Simulation summary

monoclinic Sb8SeS11 (Pm); DFT (LDA); conduction-band effective mass: 0.45 m_0
lithium telluride, (111) thin film, roughly 11 Å in thickness, outermost Li sites occupied by Cu; SCAN; E_vac − E_CBM: 4.02 eV
B2NP (R3m), (11-20) surface, 8.7 Å film; DFT-HSE06; E_vac − E_CBM: 4.15 eV
proustite silver thioarsenite, neutral As(i) defect, simulation box of 28 atoms; DFT-PBEsol; maximum host-atom displacement: 1.524 Å
matlockite-type barium hydride chloride; MACE-MPA-0 (machine-learned potential); average volume per atom: 23.7 Å³/atom; vs expt.: volume = 23.29 Å³/atom (diffraction)
rhombohedral KNaSb2O6 (R3); DFT-PBEsol; conduction-band effective mass: 0.41 m_0
orthorhombic VTiGe2 (Immm), (100) face, t_film = 5.3 Å; DFT-PBE; mean NN distance: 2.593 Å; distance between the top and bottom atomic planes of the slab: 3.814 Å; shortest interatomic distance: 2.488 Å
ZrTe2 (P-3m1), sheet, 1 layer; WC; workfunction: 4.92 eV
monoclinic aluminum tantalate (C2/m); revTPSS; theoretical E_g^dir: 4.539 eV
FeB-type TiSi (Pnma), (001) surface, 7.5 Å film; DFT-PBE; workfunction: 4.06 eV
rhombohedral GaAl3Sb4 (R3m), (11-20) face, t_film = 6.6 Å; DFT-PBE; mean NN distance: 2.690 Å; distance between the top and bottom atomic planes of the slab: 4.934 Å; shortest interatomic distance: 2.676 Å
MnP-type platinum silicide, (010) face, t_film = 7.2 Å; optB88-vdW; workfunction: 5.12 eV; vs expt.: PtSi (Pnma): work function = 4.97 eV
w-boron nitride, (10-10) face, t_film = 13.2 Å; DFT-PBE; VBM depth below vacuum: 6.58 eV
Sc3In2N5 (C2/m); DFT-PBE; average distance from In to its 6 nearest neighbors: 2.331 Å
Bi2InSbS2Te4, neutral Bi(Te) defect (site 4 of 4) in a sheet, simulation box of 20 atoms; DFT-r2SCAN; total spin moment per cell: 1 Bohr magnetons; max. atomic spin moment m_s: 0.240 Bohr magnetons
orthorhombic CdAl2 (Immm); MACE-MPA-0 (machine-learned potential) (remark: doubtful: it relaxed to a cell whose proportions differ from the given one's by over 8%); bulk modulus: 55 GPa
TaSe2, neutral Ta vacancy in a sheet, 36-atom cell; DFT-r2SCAN; electronic DOS in a window of about ±0.4 eV centered on the Fermi energy: 0.397 states/eV per atom
α-cristobalite-like carbon dioxide, (001) face, t_film = 9.9 Å; DFT-HSE06; theoretical bandgap energy: 7.68 eV
orthorhombic BaFe2S3 (Cmcm), (110) face, t_film = 19.8 Å; DFT-PBEsol (remark: doubtful); workfunction: 3.39 eV
tetragonal ZrLiSiAs (P4/nmm); DFT-PBE; electronic DOS in a window of about ±0.2 eV centered on the Fermi energy: 0.191 states/eV per atom
Fe3Ge2 (P-6m2), Al substituting for Fe (next to 6 Fe and 5 Ge), 16.7% Al; DFT (LDA); electronic DOS in a window of about ±0.4 eV centered on the Fermi energy: 0.838 states/eV per atom; spin polarization P close to the Fermi level: -29.37 %; total spin moment per cell: 6.992 Bohr magnetons; max. atomic spin moment m_s: 2.029 Bohr magnetons
TiSnS3Se (Pm), sheet, 2 layers; PBE+D3(BJ); theoretical bandgap energy: 0.00 eV
MgLu, (11-20) film, about 10 Å thick; PW91; workfunction: 2.63 eV
hexagonal niobium diselenide (P63/mmc); PBE+D3(BJ); average volume per atom: 21.2 Å³/atom; vs expt.: volume = 21.44 Å³/atom (diffraction)
trigonal magnesium germanium nitride (P3m1); DFT-HSE06; theoretical E_g^dir: 1.362 eV; vs expt.: MgGeN2 (Pna21): band gap = 4.28 eV (film, optical transmittance)
trigonal InAl2P2As (P3m1); GFN1-xTB (tight binding); elastic constant C44: 25.62 GPa
trigonal PbGeSi4 (P3m1); DFT-PBE; theoretical bandgap energy: 0.00 eV
δ-AuSn (P63/mmc); r2SCAN+rVV10; electronic DOS in a window of about ±0.4 eV centered on the Fermi energy: 0.320 states/eV per atom
monoclinic TiHf2NbC4 (C2/m); PET-MAD-S 1.6 (machine-learned potential); lowest zone-center optical phonon frequency (negative if imaginary): 135.6 cm-1
L10 CoNi, (110) face, t_film = 6.9 Å; DFT-PBEsol; electronic DOS in a window of about ±0.2 eV centered on the Fermi energy: 1.335 states/eV per atom; spin polarization P close to the Fermi level: -75.23 %; max. atomic spin moment m_s: 1.878 Bohr magnetons
Sr2CoReO6 (I4/m), (100) surface, 8.4 Å film; DFT-PBE (remark: not the ground state); max. atomic spin moment m_s: 2.228 Bohr magnetons
rhombohedral LiBiCl6 (R-3), Zn(Li) defect, 1/4 substitution; DFT-PBEsol (remark: doubtful: the moment doesn't fit the electron count, so bands are partly filled on this k-mesh); theoretical largest energy gap near the Fermi level: 2.740 eV; theoretical HOMO-LUMO energy gap ΔE_HL: 0.000 eV